DFT results

compound, space group, case, method, remark, result, lab value
Pt5S2Se8, "P-3m1, trigonal", "antimony substituting for selenium (site 2 of 4), 3.12% Sb doping", PBE+D3(BJ), -, "a 3.739 Å; unit-cell parameter c 23.93 Å; ⟨dNN⟩ (dopant site, 3-fold coordination) 2.639 Å; ΔV_atom/V_atom 0.646 %", -
Ag(111) slab, -, slab thickness = 7.2 Å, PBEsol, doubtful: it includes the strain energy of another functional's geometry, specific surface energy 1.0 J/m^2, Ag (Fm-3m): mean surface energy = 1.13 J/m²
NiCu3(110) slab, "Pmmm, orthorhombic", slab thickness = 8.3 Å, r2SCAN, doubtful: it includes the strain energy of another functional's geometry, specific surface energy 1.7 J/m^2, -
MnCoPdNi5, "P4/mmm, tetragonal", -, PBEsol, -, D(E) averaged from about 0.4 eV below to about 0.4 eV above EF 1.129 states/eV per atom; spin polarization around the Fermi energy -52.01 %; largest single-site spin moment (m_max) 3.464 μB, -
HfWO4(100) slab, "Cmmm, orthorhombic", slab thickness = 13.5 Å, r2SCAN, -, calculated bandgap energy 0.0 eV, -
2H-InAs, -, -, HSE03, -, calculated bandgap energy 0.3 eV, "InAs (wurtzite, P63mc): band gap = 0.44 eV (nanostructure, 300 K, polarized photocurrent spectroscopy)"
InGaPAs(010) slab, "Cm, monoclinic", slab thickness = 4.1 Å, PBEsol, -, specific surface energy 0.5 J/m^2, -
Sr2TiNbO6, "I4/m, tetragonal", "neutral strontium-site vacancy, 30-site supercell", PBE, -, average outward movement of the atoms coordinating the defect site 0.048 Å; maximum change in position of a host atom 0.215 Å, -
ScAuGe, P63mc, "(11-20) surface, 8.7 Å film", PBEsol, doubtful: it includes the strain energy of another functional's geometry, specific surface energy 1.5 J/m^2, -
Mg2HgZnSe4, Cm, -, PBEsol, without LO-TO splitting, highest-frequency Γ mode without LO–TO splitting 293 cm-1, -
Ni4Al3Sn, "Im-3m, cubic", -, r2SCAN, -, D(E) averaged from about 0.4 eV below to about 0.4 eV above EF 0.369 states/eV per atom, -
ScCdGaC2, "P-4m2, tetragonal", -, LDA, -, calculated bandgap energy 0.3 eV, -
LiB2C4, Amm2, "(010) surface, 7.9 Å film", RPBE, -, D(E) averaged from about 0.2 eV below to about 0.2 eV above EF 0.450 states/eV per atom, -
TiSe, P63/mmc, "(10-10) surface, 8.7 Å film", PBEsol, -, mean nearest-neighbour (NN) spacing 2.484 Å; slab thickness between the outermost nuclei 7.792 Å; minimum nearest-neighbour distance 2.417 Å, -
ScZnAlO4, R3m, "(11-20) surface, 8.0 Å film", HSE06, -, "calculated direct gap Eg,dir 4.857 eV", -
CoCl2, -, two-dimensional (2D) nanosheet, PBEsol, -, largest single-site spin moment (m_max) 2.509 μB, -